First-principles data

Task: estimate the PET-MAD-S 1.6 (machine-learned potential) result for FrPtH2 (space group Cmcm).
Answer: lowest optical-branch frequency at the BZ center (negative for an imaginary mode) 41.03 cm-1

Task: estimate the rMS-RPBEl result for PbSiC (space group Imm2).
Answer: mean atomic volume 19.1 A^3/atom

Task: estimate the optB88-vdW result for TaPt2 (space group Cmcm) (+1.5% uniaxial strain parallel to [100]).
Answer: D(E) averaged from about 0.2 eV below to about 0.2 eV above EF 0.421 states/eV per atom, strain energy 3.316 meV per atom and σ (uniaxial, tension positive) 4.315 GPa

Q: What does HSE06 give for Co2WSi2 (space group Fmmm)?
A: The theoretical electronic band gap is 0.00 eV.

Task: estimate the HSE06 result for ZrVNbN3 (space group P3m1).
Answer: bulk modulus K 310 GPa

Q: What does HSE06+D3 give for H3OCl (space group R3m) (remark: doubtful: two programs disagree under rVV10)?
A: The mean atomic volume is 11.6 A^3/atom.

Q: What does SCAN give for β-elemental tin (space group I4_1/amd) (+0.5% uniaxial strain parallel to [001])?
A: The mean atomic volume is 27.5 A^3/atom.
In experiments on unstrained Sn (I41/amd), the volume is 27.05 Å³/atom (diffraction).

Q: What does MACE-MPA-0 (machine-learned potential) give for La2Sn2S3OCl2 (space group Pm)?
A: The bulk modulus K is 15 GPa.

Q: What does PBEsol give for Hf6PtAl2 (space group P-62m) (-3% biaxial strain in (11-20), no Poisson relaxation)?
A: The lowest optical-branch frequency at the BZ center (negative for an imaginary mode) is 82.75 cm-1.

Q: What does B3LYP give for NaCdP (space group P6_3/mmc)?
A: The theoretical minimum vertical band gap is 1.283 eV.

Q: What does r²SCAN give for Be3Mg5S6Se2 (space group P3m1)?
A: The density ρ is 2.557 g/cc, the mean NN distance is 2.300 Å, the cell length a is 3.829 Å, the lattice parameter c is 25.51 Å and the mean distance d_avg of the 4 nearest atoms from the Mg site is 2.427 Å.

Q: What does TM give for LaNiRuSi2 (space group I-4m2)?
A: The mean atomic volume is 16.6 A^3/atom.

Q: What does r²SCAN give for YIn2GaN4 (space group Pmm2)?
A: The mean atomic volume is 15.0 A^3/atom.

Task: estimate the PBEsol result for LuZrTi2P2 (space group I4mm).
Answer: D(E) averaged from about 0.2 eV below to about 0.2 eV above EF 0.721 states/eV per atom, Voigt–Reuss–Hill shear modulus 85.95 GPa, VRH Young's modulus 213.4 GPa, elastic stiffness constant C11 212.8 GPa, elastic stiffness constant C12 119.9 GPa and elastic stiffness constant C13 73.69 GPa

Q: What does r²SCAN give for In4AlSb5 (space group R3m)?
A: The me* is 0.02 mₑ.

Task: estimate the PET-OMAD-S (machine-learned potential) result for GaAl2NAs2 (space group Imm2).
Answer: lowest optical-branch frequency at the BZ center (negative for an imaginary mode) 90.42 cm-1

Task: estimate the PBEsol result for LaLiOSe (space group P4/nmm).
Answer: Debye temperature from elastic constants 337.9 K

Q: What does HSE06 give for Mn4Al4Si3Ge (space group I4mm)?
A: The D(E) averaged from about 0.4 eV below to about 0.4 eV above EF is 0.301 states/eV per atom, the near-EF spin polarization is -32.94 % and the highest spin magnetic moment among all atomic sites is 3.653 Bohr magnetons.

Q: What does MACE-MPA-0 (machine-learned potential) give for NaLa2AgTe4 (space group P2/m)?
A: The Voigt–Reuss–Hill shear modulus is 9.22 GPa, the VRH Young's modulus is 25.05 GPa, the νH is 0.359, the speed of sound (longitudinal, polycrystalline) is 2.717 km/s, the polycrystalline transverse sound velocity is 1.274 km/s and the Debye temperature from elastic constants is 132.3 K.

Task: estimate the BEEF-vdW result for In3Al3Sb5As (space group P3m1) (remark: doubtful: it includes the strain energy of another functional's geometry).
Answer: formation enthalpy -0.12 eV atom⁻¹

Q: What does SevenNet-0 (machine-learned potential) give for trisilver phosphate (Ag3PO4) (space group I-42m)?
A: The mean atomic volume is 15.0 A^3/atom.
As measured, Ag3PO4 (P-43n) has a volume of 13.68 Å³/atom (diffraction).

Q: What does r²SCAN give for Zn3InGaSe6 (space group R3m)?
A: The mean atomic volume is 24.0 A^3/atom.

Q: What does CAM-B3LYP give for BiAlO3 (space group P4mm) (pressurized to 20 GPa)?
A: The mean atomic volume is 10.0 A^3/atom.

Task: estimate the LDA result for Pd3In (space group Pmm2) (at the lattice parameters of Pd3Ag).
Answer: D(E) averaged from about 0.2 eV below to about 0.2 eV above EF 0.600 states/eV per atom and average electron speed at the Fermi level 4.466 10⁵ m/s

Q: What does r²SCAN give for Ba4As2BrI (space group R-3m)?
A: The me* is 0.46 mₑ.

Task: estimate the LDA result for ScInW2O8 (space group P-3m1).
Answer: theoretical electronic band gap 3.76 eV

Task: estimate the HISS result for NiAgIn4 (space group P4/mmm).
Answer: D(E) averaged from about 0.2 eV below to about 0.2 eV above EF 0.273 states/eV per atom

Q: What does PET-MAD-S 1.6+D3(BJ) (machine-learned potential) give for TeAsBr (space group P3m1)?
A: The lowest optical-branch frequency at the BZ center (negative for an imaginary mode) is 70.38 cm-1.

Q: What does r²SCAN give for Mg3HgO4 (space group P3m1) (remark: without LO-TO splitting)?
A: The highest Γ-point phonon frequency is 666 cm-1.

Q: What does r²SCAN give for AgCuIn (space group I4mm) (remark: without LO-TO splitting)?
A: The highest Γ-point phonon frequency is 152 cm-1.

Q: What does rVV10 give for TlSnGaF6 (space group P3)?
A: The elastic stiffness constant C33 is 17.07 GPa, the elastic stiffness constant C44 is 14.49 GPa, the νH is 0.269, the speed of sound (longitudinal, polycrystalline) is 2.565 km/s, the polycrystalline transverse sound velocity is 1.442 km/s and the Debye temperature from elastic constants is 188.4 K.

Task: estimate the rSCAN result for HgSb2Se2Cl2 (space group C2/m) (remark: doubtful: it includes the strain energy of another functional's geometry).
Answer: formation enthalpy -0.50 eV atom⁻¹